Simulation summary

* ZnSiO3 [Pnma]: PBE0 atomic volume 8.2 Å³ per atom [measured: ZnSiO3 (C2/c): volume = 11.05 Å³/atom (diffraction)]
* ordered In0.875Ga0.125P [F-43m]: r2SCAN+rVV10 atomic volume 24.8 Å³ per atom
* Hf5Zr2N2 (hafnium zirconium nitride) [C2/m]: Ziman's formula (on r2SCAN's electron-phonon coupling, with PBEsol's spin-orbit correction) (1/ρ)(dρ/dT) of the phonon-limited resistivity at 300 K in r2SCAN with any SOC correction 0.365 % per K
* PoSe3 [P-3m1], start: HSE06: G₀W₀@HSE06 with spin-orbit coupling G0W0 class margin 0.07 eV, signed inversion gap at the G0W0 level (negative when bands are inverted) -0.07 eV
* Lu2HgS4 (lutetium mercury sulfide) [Fd-3m], gap: HSE06, wavelength: 589, thickness: 500: r2SCAN with independent particles and HSE06's gap spread in the absorption edge across light polarizations 0.00 eV, linear absorption coefficient at a wavelength of 589 nm 2.90 per μm, theoretical maximum solar cell efficiency for a film 500 nm thick 30.2 %, IPA optical dielectric constant 6.47
* Hf5N4 [P-3m1]: Meep, on r2SCAN+D4 extinction ratio of the wire grid at 193 nm 34.4 dB, transmittance of the wire-grid polariser at a wavelength of 193 nm 26 %
* Ca3HfSi2O9 [P21/c], (1 1 -1) face: DFT-r2SCAN (remark: perhaps lowered by a distortion) surface energy σ 1.20 J/m²
* ordered MgHg0.25Cd0.75ZnAs2 [I41], temperature: 300: DFT-r2SCAN max. principal κL (300 K, BTE, r2SCAN) 0.51 W/mK, directionally averaged lattice thermal conductivity κl at 300 K for a monoisotopic composition (Peierls–Boltzmann equation, r2SCAN) 0.48 W/mK, four-phonon (4ph) share of scattering among the phonons responsible for heat transport at 300 K from the Peierls–Boltzmann equation in r2SCAN 20.6 %, r2SCAN BTE mean free path Λ50 at 50% thermal conductivity accumulation at 300 K 26.2 nm, κ_lat along the a axis at 300 K from the phonon Boltzmann equation in r2SCAN 0.51 W/mK, κph(300 K) parallel to b from the Peierls–Boltzmann equation at the r²SCAN level 0.51 W/mK
* CaCoGa2Al4 intermetallic [P4/mmm]: DFT-r2SCAN total magnetic moment per atom 0.00 μB/atom
* HfNbBi2 [P4/nmm]: phonons alone in r2SCAN, at 300 K mean free path of conduction electrons at 300 K with the r2SCAN meta-GGA 18.1 nm
* Li5Ag4Sb3 [P31m], gap: HSE06, wavelength: 365, period: 100, width: 30, height: 150: r2SCAN, with independent particles n (film, λ = 365 nm) 3.25, optical constant k of the film at 365 nm 3.14
* ScNiIn intermetallic [P-62m], (11-21) face, no spin: DFT (LDA) surface energy σ 1.46 J/m²
* ScCoBC [P4/nmm]: DFT-PBEsol rigidity modulus 91 GPa, Young's modulus of elasticity 237 GPa
* rutile TiO2, gap: own, wavelength: 589, thickness: 500: r2SCAN with independent particles and r2SCAN's gap, where absorption reaches 1 per μm (remark: 0.53 eV above the gap) photon energy at which the absorption coefficient reaches 1 μm⁻¹ 2.75 eV
* CdAlSbSe [R3m], temperature: 600, bands: hse06, carriers: holes, doping: 19: strained cells' stresses (r2SCAN+rVV10) longitudinal elastic constant supplied to AMSET 86 GPa
* As4S4 [I-42m]: DFT-HSE06 calculated direct gap Eg^dir 2.59 eV